DFT results

hcp Ta by GGA-PBEsol → volume 18.1 Å³/atom; vs measured: Ta (P-421m): volume 18.41 Å³/atom (diffraction)
ZrHfO4 [P21/m], at 6 GPa by MACE-MPA-0 (machine-learned potential) → volume 11.2 Å³/atom
Ni3Sn2Sb2 [C2/m] by GGA-PBE → volume 18.7 Å³/atom
Fe8CoBa4O17 [C2] by PBE+U → volume 13.8 Å³/atom
EuGeN2 [P3m1], uniaxial [1-100] strain of +2.4% by GGA-PBEsol → volume 15.5 Å³/atom
Sr2HfRuO6 [I4/m], +2% biaxial strain in the (100) plane by SevenNet-0 (machine-learned potential) → volume 13.5 Å³/atom
rock-salt SnAs by GGA-PBEsol → volume 23.2 Å³/atom
In3Ga5N4As4 [P3m1], +0.75% uniaxial strain along [1-100] by PET-MAD-S 1.6 (machine-learned potential) → volume 18.4 Å³/atom